{"formula": "Y2Au2Sn", "sg": "Immm", "case": "on the lattice of Y2Pt2Sn", "xc": "DFT-PBEsol", "computed bandgap energy [eV]": 0.0}
{"formula": "Cu2 La1 Si1", "sg": "#166", "case": "at the lattice parameters of LaNi2Si", "xc": "rVV10", "computed bandgap energy [eV]": 0.0}
{"formula": "Mg1 S4 Tl2", "sg": "#166", "xc": "HSE06+D3(BJ)", "computed bandgap energy [eV]": 1.4}
{"formula": "N3 P1 Zn2", "sg": "#36", "case": "+1% (010) biaxial strain", "xc": "DFT-HSE06", "computed bandgap energy [eV]": 4.1, "lab value": "N3 P1 Zn2 (Cmc21): optical gap 3.7 eV (at an unstated temperature, by diffuse reflectance spectroscopy, on a powder)"}
{"formula": "Ag1 Co7", "sg": "#225", "xc": "r2SCAN+rVV10", "volume per atom [Å³/atom]": 12}
{"formula": "Be1 Cd4 Mg1 S2 Se4", "sg": "#8", "xc": "DFT-r2SCAN", "formation energy [eV per atom]": -0.9}
{"formula": "MgZn3Zr4Rh4", "sg": "I4mm", "case": "-1.6% uniaxial strain along [001]", "xc": "DFT-PBEsol", "volume per atom [Å³/atom]": 16}
{"formula": "Sc2ZnSnO6", "sg": "R3", "case": "+2% uniaxial strain along [0001]", "xc": "DFT-PBEsol", "ε_s": 19}
{"formula": "Bi1 Ca2 Mg1 Sb1", "sg": "#36", "xc": "r2SCAN+D4", "hole conductivity effective mass (directional harmonic mean) [m_0]": 0.214}
{"formula": "Ti5Al", "sg": "Cmmm", "xc": "TM", "computed bandgap energy [eV]": 0.0}
{"formula": "2H-NbS2", "sg": "P63/mmc", "case": "+6.75% shear strain between [1-100] and [0001]", "xc": "HSE06+D3(BJ)", "N(E) within ~0.2 eV of E_F [states/eV per atom]": 0.710, "E_strain [meV per atom]": 6.383, "shear stress [GPa]": 1.435}
{"formula": "Ag2 Br1 F3 Pd1", "sg": "#38", "xc": "PBEsol+DMFT", "maximum long-time d-shell magnetic moment in the paramagnetic phase [Bohr magnetons]": 0.043, "largest instantaneous d-shell moment m_inst [Bohr magnetons]": 0.806}
{"formula": "Hf2 S4 Sn1 Te2", "sg": "#8", "xc": "DFT (LDA)", "N(E) within ~0.4 eV of E_F [states/eV per atom]": 0.242}
{"formula": "2H delafossite YCuO2", "case": "+1.6% (10-10) biaxial strain", "xc": "DFT-r2SCAN", "lowest zone-centre optic mode frequency (negative when imaginary) [cm⁻¹]": 44.33, "mean κ_lat (T = 300 K) [W/(m·K)]": 22.04, "lattice thermal conductivity κ_⊥ (normal to c) at room temperature [W/(m·K)]": 18.23, "lattice contribution to the c-axis thermal conductivity at room temperature [W/(m·K)]": 29.66, "orientation-averaged phonon thermal conductivity at room temperature for isotopically pure material [W/(m·K)]": 22.43}
{"formula": "As2 Bi1 Sb1", "sg": "#160", "xc": "r2SCAN+D3(BJ)", "unit-cell parameter a [Å]": 4.014, "lattice constant c [Å]": 24.10, "density [g/cc]": 7.117, "mean nearest-neighbour distance [Å]": 2.743, "shortest bond length from As to its first coordination sphere [Å]": 2.712, "longest As–neighbour distance in the first coordination sphere [Å]": 2.773}
{"formula": "Cu2GaAlO4", "sg": "P-3m1", "xc": "DFT-PBEsol", "volume per atom [Å³/atom]": 10}
{"formula": "Al2 As3 Ga3 P2", "sg": "#8", "case": "+2.25% [001]/[010] shear strain", "xc": "GW (G₀W₀@PBEsol)", "computed bandgap energy [eV]": 1.8}
{"formula": "rutile SnO2", "case": "uniaxially strained by +1.2% along [100]", "xc": "optB88-vdW", "E_strain [meV per atom]": 0.622, "longitudinal stress in uniaxial tension (+) or compression (−) [GPa]": 1.286}
{"formula": "Li1 Rh1 S2", "sg": "#164", "case": "+1.5% [0001]/[1-100] shear strain", "xc": "r2SCAN+D3(BJ)", "E_strain [meV per atom]": 0.409, "shear stress [GPa]": 0.568}
{"formula": "Li2 Na1 S6 Se3", "sg": "#44", "xc": "PBEsol+D3(BJ)", "N(E) within ~0.4 eV of E_F [states/eV per atom]": 0.217}
{"formula": "Sn2HfS2Se4", "sg": "P3m1", "xc": "r2SCAN+D3(BJ)", "lowest zone-centre optic mode frequency (negative when imaginary) [cm⁻¹]": 17.36}
{"formula": "Br3 Cl1 Na2 Pd1", "sg": "#38", "xc": "DFT-r2SCAN", "remark": "doubtful", "one-third of the trace of the high-frequency dielectric tensor": 3.330, "long-wavelength refractive index n_∞ averaged over polarisation directions": 1.825}
{"formula": "Li2MoBr6", "sg": "R-3", "xc": "rVV10", "lowest zone-centre optic mode frequency (negative when imaginary) [cm⁻¹]": 61.54}
{"formula": "F6 Fe1 Pb1", "sg": "#148", "xc": "DFT-PBEsol", "remark": "without LO-TO splitting", "highest phonon wavenumber at q = 0 (without LO–TO splitting) [cm⁻¹]": 474}